crystal & space group & case & measured & method & remark & V/N [A^3/atom] \\
\hline
rhombohedral Zr$_{3}$CN & R3c & +2.4% equibiaxial strain in (0001) & - & DFT-LDA & - & 15 \\
orthorhombic Ga & Cmce & -3.6% equibiaxial strain in (001) & unstrained Ga (Cmce): volume = 19.47 Å³/atom (diffraction) & SevenNet-0 (machine-learned potential) & doubtful: it relaxed to a cell whose proportions differ from the given one's by over 8% & 20 \\
TaNiAl & Cmmm & - & - & MACE-MPA-0 (machine-learned potential) & doubtful: it relaxed to a cell whose proportions differ from the given one's by over 8% & 14 \\
rhombohedral ordered Si$_{0.5}$Ge$_{0.3}$Sn$_{0.2}$ & R3m & +1.5% equibiaxial strain in (0001) & - & GGA-PBE & - & 25 \\
rhombohedral Na$_{3}$Fe$_{3}$NiO$_{8}$ & R$\bar{3}$m & +0.8% equibiaxial strain in (0001) & - & CHGNet 0.3.0 (machine-learned potential) & - & 11 \\
cubic Pb$_{2}$HfTiO$_{6}$ & Fm$\bar{3}$m & - & - & r2SCAN meta-GGA & - & 13 \\
tetragonal ordered Mg$_{0.5}$Cd$_{0.5}$Te & P4/mmm & uniaxial strain ε = -1% along [001] & - & r2SCAN meta-GGA & - & 27 \\
tetragonal TiGe$_{2}$ & I4/mmm & - & TiGe2 (Fddd): volume = 15.97 Å³/atom (diffraction) & optB88-vdW & - & 17 \\
rhombohedral TaNbV$_{3}$Mn & R3m & +2% equibiaxial strain in (0001) & - & PET-MAD-S 1.6 (machine-learned potential) & - & 15 \\
hexagonal MoVSe$_{4}$ & P$\bar{6}$m2 & - & - & rev-vdW-DF2 & - & 20 \\
rhombohedral GaAlO$_{3}$ & R3m & - & - & MACE-MPA-0+D3(BJ) (machine-learned potential) & - & 10 \\
Ni4AgCuSn2 & P4/mmm & +0.5% uniaxial strain along [100] & - & GGA-PBE & - & 14 \\
BiSbTe3 & R3m & - & - & r2SCAN+D3(BJ) & - & 34 \\
Zr2Nb3C2N3 & R3m & -2% biaxial strain in the (11-20) plane & - & GGA-PBEsol & - & 11 \\
orthorhombic Ag$_{7}$Cd & Cmmm & -1% equibiaxial strain in (010) & - & PET-OMat-S (machine-learned potential) & - & 18 \\
FeO & Fm-3m & +0.8% biaxial strain in the (111) plane & unstrained FeO (Fm-3m): volume = 10.12 Å³/atom (298 K, diffraction) & r2SCAN meta-GGA & - & 10 \\
MoCrC2Se2 & P2/m & - & - & GGA-PBE & - & 15 \\
hexagonal In$_{6}$GeS & P$\bar{6}$m2 & pressurized to 1 GPa & - & GGA-PBE & - & 31 \\
2H-PbI2 & P-3m1 & - & volume = 41.79 Å³/atom (diffraction) & PBEsol+D3(BJ) & - & 38 \\
trigonal ordered W$_{0.5}$Mo$_{0.5}$N & P3m1 & -2.4% equibiaxial strain in (0001) & - & r2SCAN meta-GGA & - & 10 \\
cubic KBiTi$_{2}$O$_{6}$ & Fm$\bar{3}$m & pressurized to 4 GPa & - & SevenNet-0 (machine-learned potential) & - & 12 \\
YScAl2O6 & P-3m1 & -0.5% biaxial strain in the (10-10) plane & - & PET-OMat-S (machine-learned potential) & - & 11 \\
HfSiC2 & P-4m2 & - & - & SevenNet-l3i5 (machine-learned potential) & doubtful: it relaxed to a cell whose proportions differ from the given one's by over 8% & 13 \\
SiO2 & P6322 & +2.4% biaxial strain in the (10-10) plane & unstrained SiO2 (P3121): volume = 12.58 Å³/atom (diffraction) & SevenNet-0+D3(BJ) (machine-learned potential) & - & 16 \\
L12 PdCu3 & Pm-3m & -1% biaxial strain in the (001) plane & unstrained PdCu3 (Pm-3m): volume = 12.56 Å³/atom (diffraction) & MEAM (force field) & - & 12 \\
GeSi3 & R3m & - & - & PET-OMat-S (machine-learned potential) & - & 21 \\
orthorhombic EuAuAl & Pnma & - & - & PBE+U & - & 23 \\
monoclinic WAs$_{2}$ & C2/m & - & - & PET-OMAD-S (machine-learned potential) & - & 17 \\
monoclinic Sn$_{2}$CSi & P2$_{1}$/m & - & - & GGA-PBEsol & - & 21 \\
rhombohedral Ga$_{4}$TeSe$_{2}$S & R3m & - & - & CHGNet 0.3.0+D3(BJ) (machine-learned potential) & - & 24 \\
trigonal HfTaAlC & P$\bar{3}$m1 & - & - & PET-MAD-S 1.6 (machine-learned potential) & - & 15 \\
tetragonal ordered Hf$_{0.5}$Ti$_{0.5}$O$_{2}$ & I4$_{1}$md & pressurized to 15 GPa & - & revTPSS & - & 11 \\